Computed values

compound  symmetry  system  method  remark  result  expt.
monoclinic intermetallic TiW2Ta2  #8  -1.2% uniaxial strain parallel to [001]  PET-OMat-S (machine-learned potential)  -  strain energy Es 1.053 meV atom⁻¹; uniaxial tensile stress (negative in compression) -1.708 GPa  -
Co2FeAl  Cmcm  -  GGA-PBE  doubtful: it includes the strain energy of another functional's geometry  formation enthalpy -0.3 eV/atom  Co2FeAl (alloy, Pm-3m): formation enthalpy -90 kJ/mol (298 K, high-temperature direct synthesis calorimetry)